DFT results

HSEsol run on ordered Hf0.25Ti0.75O2 (space group No. 8), +2.4% biaxial strain parallel to (010) finished: calculated direct band gap = 4.503 eV
HSE06@PBE run on Bi4GeTe7 (space group No. 164), +1% biaxial strain parallel to (0001) (remark: doubtful: the step to a band edge, which was taken from another method's bands, may not hold here) finished: calculated direct band gap = 0.574 eV; vs observed: unstrained Bi4GeTe7 (P-3m1): band gap 0.22 eV (0 K, intrinsic conductivity against temperature)